First-principles data

Ti3NbCN3 in P4mm by DFT (r2SCAN) → calculated E$_{g}$ 0.00 eV
monoclinic HfSnO$_{4}$ in P2$_{1}$/m by DD-r2SCANH → calculated E$_{g}$ 5.20 eV
MgAu2Al in Cm by HISS+SOC → calculated E$_{g}$ 0.00 eV
TaNbO2Br4I2 in Cm by HSE06+D3(BJ) → calculated E$_{g}$ 1.77 eV
rhombohedral BFO, +2% isotropic strain within the (10$\bar{1}$0) plane by DSH → calculated E$_{g}$ 4.47 eV
hexagonal Sc$_{5}$C$_{3}$N in P6$_{3}$mc, shear strain of +4.5% between the [0001] and [1$\bar{1}$00] directions by HSEsol → calculated E$_{g}$ 0.56 eV
B1-MoN in Fm-3m by AM05 → calculated E$_{g}$ 0.00 eV; vs expt.: band gap = 0 eV (B1, a metal, no gap)
tetragonal HfAl$_{2}$Mn$_{3}$ in P4/mmm by DFT (PBEsol) (remark: doubtful: it relaxed to a cell whose proportions differ from the given one's by over 8%) → calculated E$_{g}$ 0.00 eV
tetragonal SrMoF$_{6}$ in I4/m, uniaxial [110] strain of +2%, laterally clamped by DFT (PBEsol) → calculated E$_{g}$ 0.00 eV
orthorhombic Al$_{2}$In$_{2}$PAsSb$_{2}$ in Fmm2, -1% uniaxial strain parallel to [100] by HSEsol → calculated E$_{g}$ 0.84 eV
hexagonal VTiGe in P$\bar{6}$2m by hybrid DFT (HSE06) → calculated E$_{g}$ 0.00 eV
trigonal CaAl$_{2}$Ge$_{2}$O$_{8}$ in P$\bar{3}$ by mTASK → calculated E$_{g}$ 6.53 eV
Hg4SSe2Te in P-4m2, on the lattice of Cd4SSe2Te by PBEsol+D3 → calculated E$_{g}$ 0.00 eV
LuSb2O4Cl in P4/mmm by r2SCAN+D3(BJ) → calculated E$_{g}$ 1.29 eV
Li2NaInCl6 in R3, -1.6% biaxial strain in the (10-10) plane by CAM-B3LYP → calculated E$_{g}$ 8.11 eV
orthorhombic HfScRh$_{2}$Cu$_{2}$Si$_{4}$ in C222 by HSEsol+SOC → calculated E$_{g}$ 0.00 eV
monoclinic In$_{2}$Ga$_{2}$AsP$_{2}$Sb in P2, -1% isotropic strain within the (100) plane by HISS → calculated E$_{g}$ 1.04 eV
trigonal Pb$_{4}$S$_{3}$SeTe$_{4}$ in P3m1 by hybrid DFT (HSE06) → calculated E$_{g}$ 0.00 eV
orthorhombic Al$_{5}$As$_{4}$Sb in Imm2, with the lattice vectors of Ga$_{5}$As$_{4}$Sb by DFT (LDA) → calculated E$_{g}$ 0.89 eV
tetragonal TiAuAg$_{2}$ in I4/mmm, with the lattice vectors of ScAuAg$_{2}$ by hybrid DFT (HSE06) → calculated E$_{g}$ 0.00 eV
HfSnS2Se2 in Cm, -4.5% uniaxial strain along [001] by r2SCAN+D3(BJ)-ATM → calculated E$_{g}$ 0.00 eV
BiInS3 in P21/m, +1.6% biaxial strain in the (010) plane, other dimensions held by DD-RSH-CAM → calculated E$_{g}$ 2.13 eV; vs expt.: BiInS3 (Pnma): band gap = 1.3 eV (film, 500 nm, optical absorption)
KBe2BO3F2 in R32 by hybrid DFT (HSE06) → calculated E$_{g}$ 8.13 eV; vs expt.: optical gap = 9.7 eV (7 K, lowest)
cubic YScCuAg in F$\bar{4}$3m, with the lattice vectors of YScAuAg by DFT (PBEsol) → calculated E$_{g}$ 0.00 eV
monoclinic Fr$_{2}$MnCdBrCl$_{5}$ in Cm by hybrid DFT (HSE06) → calculated E$_{g}$ 4.41 eV
orthorhombic IrRu$_{3}$ in Pmmm by r2SCAN+SOC → calculated E$_{g}$ 0.00 eV
Y2ZnAl in Imm2 by vdW-DF3-opt1 → calculated E$_{g}$ 0.00 eV
monoclinic Hf$_{2}$SnS$_{4}$Se$_{2}$ in Cm by HSE06+D3(BJ) → calculated E$_{g}$ 0.87 eV
rhombohedral Rb$_{2}$CdSnBr$_{6}$ in R3 by evGW0@r2SCAN → calculated E$_{g}$ 3.06 eV
tetragonal TaTiHf$_{4}$Si$_{4}$ in P4/m by HSE03 → calculated E$_{g}$ 0.00 eV
hexagonal Ti$_{2}$PtPdIn$_{2}$ in P$\bar{6}$m2 by hybrid DFT (HSE06) → calculated E$_{g}$ 0.00 eV
orthorhombic MgCd$_{2}$ZnTe$_{4}$ in Pmm2 by GW (G₀W₀@HSE06) → calculated E$_{g}$ 2.37 eV